Benchmark for roubaultite (Cu2U3O8(CO3)2(OH)2·4H2O)

### Density
| source | value | notes |
|---|---|---|
| r²SCAN+U+rVV10 | 4.85 g/cm³ | calculated |
| r²SCAN+rVV10 | 4.84 g/cm³ | calculated |
| measured | 4.71 g/cm³ | roubaultite, calculated from unit cell, X-ray |

### Volume
| source | value | notes |
|---|---|---|
| r²SCAN+U+rVV10 | 11.07 Å³/atom | calculated |
| r²SCAN+rVV10 | 11.07 Å³/atom | calculated |
| measured | 11.38 Å³/atom | diffraction |